{"formula": "Sn5Ge2Pb3", "sg": "#44", "xc": "r²SCAN", "density [g/cm³]": 6.532, "mean distance to the nearest neighbour [Å]": 2.790, "lattice constant a [Å]": 4.575, "lattice constant b [Å]": 4.579, "lattice constant c [Å]": 33.02, "mean distance from the Pb site to its 4 nearest neighbours [Å]": 2.941}
{"formula": "AuCs2Br", "sg": "#166", "xc": "SevenNet-0 (machine-learned potential)", "bulk modulus [GPa]": 9}
{"formula": "Cd4S3Se", "sg": "#38", "xc": "PET-OMAD-S+D3(BJ) (machine-learned potential)", "volume [Å³ per atom]": 24.8}
{"formula": "LiCu2SbS4", "sg": "I-42m", "xc": "HSEsol", "calculated band gap [eV]": 1.49}
{"formula": "SrPd2As2", "sg": "I4/mmm", "xc": "SCAN", "density of states within about 0.2 eV of the Fermi level [states/eV per atom]": 0.379}
{"formula": "ZnMg3O4", "sg": "#6", "xc": "LDA", "calculated band gap [eV]": 2.57}
{"formula": "L12 Pd3Cr", "sg": "#221", "case": "sheared by +6.75% between the [110] and [001] axes", "xc": "HSE", "remark": "not the ground state", "calculated band gap [eV]": 0.00}
{"formula": "SrRhAs", "sg": "P63/mmc", "xc": "rSCAN", "density of states within about 0.2 eV of the Fermi level [states/eV per atom]": 0.916}
{"formula": "Ba3GeO", "sg": "Pm-3m", "xc": "MACE-MPA-0 (machine-learned potential)", "longitudinal speed of sound in a polycrystal [km/s]": 3.649, "transverse speed of sound in a polycrystal [km/s]": 2.039, "elastic Debye temperature [K]": 214.1}
{"formula": "Ga3MgCa", "sg": "#119", "xc": "PET-MAD-S 1.6 (machine-learned potential)", "energy of formation [eV per atom]": -0.44}
{"formula": "Ta3Mo2Co", "sg": "P4/mmm", "xc": "EAM (force field)", "remark": "without LO-TO splitting", "top optical phonon [cm⁻¹]": 209}
{"formula": "SrCu2Te2", "sg": "I4/mmm", "case": "+2.4% uniaxial strain along [100], other dimensions held", "xc": "rev-vdW-DF2", "remark": "doubtful: the gap is so narrow that the bands may be crossed or inverted", "calculated smallest direct gap [eV]": 0.129}
{"formula": "magnesium metagermanate (MgGeO3)", "sg": "#11", "case": "biaxially strained by +3.6% in the (001) plane", "xc": "HISS", "calculated band gap [eV]": 5.92, "expt.": "unstrained MgGeO3 (Pbca): optical gap 5.68 eV (polycrystal, 295 K, diffuse reflectance)"}
{"formula": "CaLa2Pt3", "sg": "P4/mmm", "xc": "GGA-PBEsol", "volume [Å³ per atom]": 22.6}
{"formula": "CdCuCsTe2", "sg": "#67", "xc": "HSE", "calculated band gap [eV]": 2.74}
{"formula": "Nb3Si5As", "sg": "#5", "xc": "HSE", "elastic Debye temperature [K]": 663.9}
{"formula": "VTi2Si2", "sg": "#127", "case": "uniaxial strain ∥ [110]: +1%", "xc": "GGA-PBEsol", "volume [Å³ per atom]": 14.2}
{"formula": "VGa3O7", "sg": "#160", "case": "biaxially strained by +2% in the (11-20) plane", "xc": "GFN1-xTB (tight binding)", "energy relative to the unstrained cell [meV/atom]": 4.961, "mean in-plane stress, positive in tension [GPa]": 3.272}
{"formula": "Ge3Si7", "sg": "#119", "xc": "HSE", "volume [Å³ per atom]": 20.9}
{"formula": "beta-Ge3N4", "sg": "P63/m", "xc": "HSE", "calculated band gap [eV]": 3.84}
{"formula": "In5P4Sb", "sg": "I-4", "xc": "WC", "remark": "doubtful: it includes the strain energy of another functional's geometry", "energy of formation [eV per atom]": -0.16}
{"formula": "Rh5Au", "sg": "P4/mmm", "xc": "optB88-vdW", "energy of formation [eV per atom]": 0.07}
{"formula": "lanthanum yttriate (LaYO3)", "sg": "#148", "xc": "DD-PBE0", "calculated smallest direct gap [eV]": 6.465}
{"formula": "Sc4Sb3Se", "sg": "#221", "xc": "SevenNet-l3i5 (machine-learned potential)", "shear modulus (Hill average) [GPa]": 31.69, "Young's modulus (Hill average) [GPa]": 81.41, "elastic constant C11 [GPa]": 140.3, "elastic constant C12 [GPa]": 24.22, "elastic constant C44 [GPa]": 20.63, "Poisson's ratio (Hill average)": 0.284}